Calculated properties

Compound & Space group & System & Functional & Remark & Result & experiment \\
\hline
ordered Hf0.5Ti0.5VO4 & Pm, no. 6 & - & r2SCAN & - & largest spin moment on one atom 0.955 μB & - \\
CoF2 & P42/mnm & - & LDA & - & largest spin moment on one atom 2.427 μB & ordered moment 2.57 μB (for Co, at a low temperature) \\
intermetallic Gd3Cu2Ga7 & R-3m, no. 166 & - & PBE+U & - & largest spin moment on one atom 7.000 μB & - \\
lithium chromium sulfide LiCrS2 & C2/m, no. 12 & -0.5% uniaxial strain along [001] & r2SCAN & - & largest spin moment on one atom 2.869 μB & unstrained LiCrS2 (phase not stated): ordered moment 2.26 μB (for Cr, 4.2 K) \\
F12 Ni3 P1 & Im-3m, no. 229 & - & PBE+U & - & largest spin moment on one atom 1.720 μB & - \\
Ba1 Mn1 O6 Sr1 W1 & F-43m, no. 216 & at 8 GPa & PBEsol & doubtful: the k-mesh, or the interpolation on it, may be too coarse & largest spin moment on one atom 2.937 μB & - \\
manganese tin sulfide Mn2SnS4 & Cmmm, no. 65 & +1.2% biaxial strain in the (001) plane & WC & - & largest spin moment on one atom 4.279 μB & - \\
cadmium nickel chloride CdNiCl4 & C2/m, no. 12 & - & PBE0 & - & largest spin moment on one atom 1.705 μB & - \\
rubidium chromium oxide RbCr11O17 & R3m, no. 160 & - & PBE+U & - & largest spin moment on one atom 3.580 μB & - \\
bismuth iron scandium oxide Bi2FeScO6 & P4/mmm, no. 123 & - & HSE06 & - & largest spin moment on one atom 2.446 μB & - \\
cubic Rb2KCrF6 & - & - & LDA & - & largest spin moment on one atom 2.934 μB & - \\
iron tin vanadium oxide FeSnVO6 & P42nm, no. 102 & - & r2SCAN & - & largest spin moment on one atom 4.100 μB & - \\
cobalt chloride CoCl2 & - & 2D form & LDA (VWN)+U & - & largest spin moment on one atom 2.662 μB & - \\
bismuth chromium oxide BiCrO3 & R32, no. 155 & -3% uniaxial strain along [0001] & r2SCAN & - & largest spin moment on one atom 2.446 μB; energy relative to the unstrained cell 2.926 meV/atom; uniaxial stress, positive in tension -2.392 GPa & unstrained BiCrO3 (monoclinic distorted perovskite, C2/c): ordered moment 2.55 μB (powder, for Cr, neutron diffraction) \\
Cl5 Re2 S4 & P1, no. 1 & - & HSE06@PBE & - & largest spin moment on one atom 0.722 μB & - \\
copper fluoride CuF2 & Pbca, no. 61 & - & r²SCAN+D3(BJ) & - & largest spin moment on one atom 0.742 μB & CuF2 (P21/c): ordered moment 0.75 μB (for Cu, at 1.9 K, by neutron diffraction, on a powder) \\
strontium cobalt ruthenium oxide SrCo3Ru4O12 & Im-3, no. 204 & - & PBE+U & - & largest spin moment on one atom 2.460 μB & - \\
niobium vanadium oxide Nb3VO8 & Cmmm, no. 65 & -3% uniaxial strain along [010], other dimensions held & r2SCAN & not the ground state; doubtful: the result may have an error that comes from the set-up or the analysis & largest spin moment on one atom 1.676 μB & - \\
Cs1 F4 O1 V1 & Pnma, no. 62 & - & PBE+U & - & largest spin moment on one atom 0.000 μB & - \\
lead nickel chloride PbNiCl4 & C2/m, no. 12 & -1.5% biaxial strain in the (100) plane & rev-vdW-DF2 & - & largest spin moment on one atom 1.439 μB; energy relative to the unstrained cell 2.789 meV/atom; mean in-plane stress, positive in tension -1.113 GPa & - \\
Se1 Te1 V1 & P-3m1, no. 164 & - & LDA & - & largest spin moment on one atom 0.712 μB & - \\
molybdenum iron boride MoFeB & P-62m, no. 189 & on the lattice of NbFeB & revPBE & doubtful & largest spin moment on one atom 1.240 μB & - \\
HgCr2S4 & Fd-3m & - & r2SCAN & - & largest spin moment on one atom 3.032 μB & ordered moment 2.7 μB (for Cr, 1.5 K, neutron powder diffraction) \\
magnesium iron telluride Mg3FeTe4 & P-4m2, no. 115 & +1.2% biaxial strain in the (110) plane & LDA & - & largest spin moment on one atom 2.710 μB; energy relative to the unstrained cell 0.960 meV/atom; mean in-plane stress, positive in tension 0.413 GPa & - \\
CoZn2O3 & Cmc21 & spins ferromagnetic & PBEsol & - & largest spin moment on one atom 2.393 μB & - \\
titanium vanadium oxide TiVO4 & I-4m2, no. 119 & started as Pmn21 & HSE06 & - & largest spin moment on one atom 0.869 μB & - \\
intermetallic MnGa4 & Im-3m, no. 229 & +3% uniaxial strain along [111], other dimensions held & PBE & - & largest spin moment on one atom 1.305 μB; energy relative to the unstrained cell 7.661 meV/atom; uniaxial stress, positive in tension 4.579 GPa & MnGa4 (Im-3m): ordered moment 0.8 μB (for Mn, at 1.5 K, by neutron powder diffraction, on a polycrystal) \\
BaMnSb2 & I4/mmm & +0.5% biaxial strain in the (001) plane & HSE06 & - & largest spin moment on one atom 4.324 μB & BaMnSb2 (I4/mmm): ordered moment 3.95 μB (for Mn, at 4 K, by neutron diffraction, on a single crystal) \\
Fe1 H2 In1 O4 & Pm, no. 6 & - & r2SCAN & - & largest spin moment on one atom 4.017 μB & - \\
rubidium manganese telluride Rb2MnTe2 & Ibam, no. 72 & at 4 GPa & PBE & - & largest spin moment on one atom 4.758 μB & - \\
tantalum ruthenium oxide TaRuO4 & P21/c, no. 14 & - & PBE & - & largest spin moment on one atom 0.683 μB & - \\
Co3SnP4O16 & Pm & - & r2SCAN & - & largest spin moment on one atom 3.060 μB & - \\